Simulation summary

Q: What does PBEsol give for a two-dimensional crystal of nickelous chloride?
A: The conduction band minimum below the vacuum level is 5.39 eV.

Task: estimate the MACE-MPA-0 (machine-learned potential) result for Cd$_{2}$Bi in #191 (remark: doubtful: it relaxed to a cell whose proportions differ from the given one's by over 8%).
Answer: average volume per atom 26.9 A^3/atom

Task: estimate the PBEsol result for In$_{3}$PAsSb in #8.
Answer: lattice parameter a 14.45 Å, unit cell dimension b 4.354 Å, c 6.157 Å, ρ 5.420 g/cc, average distance from each atom to its closest neighbor 2.611 Å and conventional unit-cell parameter β 115.2 degrees

Task: estimate the LDA result for rock-salt zirconium(III) nitride.
Answer: bulk elastic modulus 284 GPa
Experimentally, ZrN (Fm-3m) has a bulk modulus of 248 GPa.